Computed values

Q: What does PBEsol give for stannite-type SnCdCu$_2$Te$_4$ ([001] axis strained uniaxially by -0.8%)?
A: The strain energy E$_s$ is 0.206 meV/atom and the σ$_{uniaxial}$ (tensile > 0) is -0.277 GPa.

Task: estimate the revTPSS result for tetragonal CoYSi (P4/nmm, #129).
Answer: D(E) averaged from about 0.2 eV below to about 0.2 eV above E$_F$ 0.835 states/eV per atom, spin polarization near the Fermi level 8.83 % and largest local spin magnetic moment μ$_{spin}$ 0.062 μ_B

Q: What does EAM (force field) give for trigonal Au$_2$Co$_2$Mo (P$\bar{3}$m1, #164)?
A: The K$_0$ is 153 GPa.

Q: What does SCAN give for tetragonal Pd$_4$TiZrHf$_6$ (I4mm, #107) (remark: doubtful: it includes the strain energy of another functional's geometry)?
A: The excess enthalpy over a mechanical mixture of P4mm Hf$_3$TiPd$_2$ and P4mm Hf$_3$ZrPd$_2$ is 6.562 meV/atom.

Task: estimate the r²SCAN result for trigonal VNb$_3$Si$_2$C$_2$ (P3m1, #156).
Answer: electron-phonon resistivity at 300 K 23 μΩ-cm

Q: What does LDA give for trigonal Zr$_2$S$_3$Te (P3m1, #156) (+1% (0001) biaxial strain, out-of-plane dimension fixed)?
A: The D(E) averaged from about 0.2 eV below to about 0.2 eV above E$_F$ is 0.253 states/eV per atom.

Q: What does r²SCAN give for trigonal RhCaO$_6$Br (P312, #149)?
A: The hole conductivity effective mass (directional harmonic mean) is 1.766 mₑ.

Q: What does PET-MAD-S 1.6 (machine-learned potential) give for orthorhombic Al$_3$AsSb$_2$ (Imm2, #44)?
A: The polycrystalline shear modulus in the Voigt-Reuss-Hill approximation is 31.64 GPa, the Young's modulus (Voigt–Reuss–Hill average) is 79.75 GPa, the isotropic Poisson ratio (VRH) is 0.260, the Vickers hardness (empirical model) is 4.778 GPa, the isotropic aggregate V$_P$ is 4.901 km/s and the aggregate shear-wave velocity V$_S$ is 2.791 km/s.

Task: estimate the HSE06 result for tetragonal CoMg$_4$ (I4/m, #87).
Answer: lowest zone-center optical phonon frequency (negative if imaginary) 161.5 cm-1

Q: What does HSE06 give for monoclinic Ag$_2$MgGeSSe$_3$ (Cm, #8) (in the MgAg$_2$SiSSe$_3$ lattice)?
A: The computed minimum direct band gap is 1.383 eV.

Q: What does PBEsol give for Ga4P2AsSb (P3m1) (+1% uniaxial strain along [1-100])?
A: The strain energy E$_s$ is 0.492 meV/atom and the σ$_{uniaxial}$ (tensile > 0) is 0.889 GPa.

Q: What does r²SCAN give for monoclinic CdZn$_3$O$_2$S$_2$ (C2, #5) (+3% biaxial strain parallel to (001)) (remark: doubtful)?
A: The ε$_∞$ (isotropic average) is 5.443 and the long-wavelength refractive index n$_∞$ averaged over polarisation directions is 2.333.

Task: estimate the r²SCAN result for monoclinic NbLaO$_4$ (P2/c, #13).
Answer: polycrystalline shear modulus in the Voigt-Reuss-Hill approximation 57.96 GPa, Young's modulus (Voigt–Reuss–Hill average) 153.3 GPa, isotropic Poisson ratio (VRH) 0.323, isotropic aggregate V$_P$ 6.100 km/s and aggregate shear-wave velocity V$_S$ 3.121 km/s

Q: What does SCAN give for trigonal Nb$_2$Ta$_3$CN$_4$ (P3m1, #156)?
A: The D(E) averaged from about 0.2 eV below to about 0.2 eV above E$_F$ is 0.287 states/eV per atom.

Task: estimate the optPBE-vdW result for orthorhombic AgCu$_3$Sr$_2$Te$_4$ (C222, #21).
Answer: highest zone-center phonon frequency of the computed cell 140.3 cm-1

Task: estimate the PET-MAD-S 1.6 (machine-learned potential) result for Sr2PdCu (R3m).
Answer: lowest zone-center optical phonon frequency (negative if imaginary) 78.78 cm-1

Q: What does HISS give for tetragonal TiHf$_2$Hg (P4/mmm, #123)?
A: The computed VBM–CBM gap is 0.0 eV.

Task: estimate the PET-OMat-S (machine-learned potential) result for trigonal Al$_7$Zn$_2$ (P$\bar{3}$1m, #162).
Answer: polycrystalline shear modulus in the Voigt-Reuss-Hill approximation 18.26 GPa, Young's modulus (Voigt–Reuss–Hill average) 50.60 GPa, C$_{11}$ 96.31 GPa, C$_{12}$ 58.31 GPa, C$_{13}$ 63.86 GPa and C$_{33}$ 99.00 GPa

Q: What does PET-OMat-S (machine-learned potential) give for tetragonal InB$_3$P$_2$Sb$_2$ (P$\bar{4}$m2, #115)?
A: The K$_0$ is 91 GPa.

Task: estimate the PBEsol result for orthorhombic PtFe$_3$B$_2$ (Fmm2, #42).
Answer: K$_0$ 262 GPa

Task: estimate the r²SCAN result for monoclinic Ca$_2$As$_2$O$_7$ (C2/m, #12) (in the Ca$_2$Ta$_2$O$_7$ lattice).
Answer: computed VBM–CBM gap 3.8 eV

Q: What does AM05+U give for Fr2Mn2BrCl5 (Amm2) (remark: not the ground state)?
A: The total magnetic moment per atom is 1.0 μB per atom.

Q: What does r²SCAN+D3(BJ) give for monoclinic AuNO$_2$F$_6$ (P2/m, #10) (remark: doubtful)?
A: The effective mass of electrons is 2.17 mₑ.

Q: What does LDA give for RbLiZnF6 (P312) (-0.75% uniaxial strain along [0001]) (remark: without LO-TO splitting)?
A: The highest phonon wavenumber at q = 0 (without LO–TO splitting) is 505 cm-1.

Q: What does M11 give for Mg3CdTe4 (P-43m) (at 1 GPa)?
A: The computed minimum direct band gap is 7.089 eV.
Experiment gives Mg3CdTe4 (alloy, F-43m) a band gap of 2.8 eV (film).

Q: What does PET-OMat-S (machine-learned potential) give for monoclinic LaAs$_2$P (Pm, #6) (remark: without LO-TO splitting)?
A: The highest phonon wavenumber at q = 0 (without LO–TO splitting) is 322 cm-1.

Q: What does PBEsol give for orthorhombic WVTaSi$_6$ (Fmm2, #42)?
A: The computed VBM–CBM gap is 0.0 eV.

Task: estimate the PBEsol result for Na2ScSbTe4 (P2/m).
Answer: aggregate shear-wave velocity V$_S$ 1.947 km/s and Θ$_D$ (elastic) 208.3 K

Q: What does r²SCAN give for cubic AlRu (P2$_1$3, #198) (in the PtAl lattice)?
A: The electron-phonon resistivity at 300 K is 68 μΩ-cm.
When unstrained AlRu (Pm-3m) is measured, the resistivity is 14.3 μΩ cm (polycrystal, 300 K, van der Pauw).

Q: What does HSE06 give for rhombohedral Ti$_2$BiNaO$_6$ (R3, #146)?
A: The computed minimum direct band gap is 4.276 eV.
As measured, Bi0.5Na0.5TiO3 (rhombohedral perovskite, R3c) has a band gap of 3.3 eV.

Task: estimate the HSE06 result for monoclinic CdZn$_2$Pd$_3$Mg$_3$Ba$_3$ (Cm, #8).
Answer: computed VBM–CBM gap 0.0 eV

Task: estimate the rVV10 result for monoclinic InSbTe$_3$ (Cm, #8).
Answer: a 7.587 angstrom, b lattice parameter 4.391 angstrom, c 10.33 angstrom, crystallographic density D$_x$ 6.173 g/cm3, nearest-neighbor distance averaged over all atoms 3.035 angstrom and average distance between Te and its 3 nearest neighbours 3.069 angstrom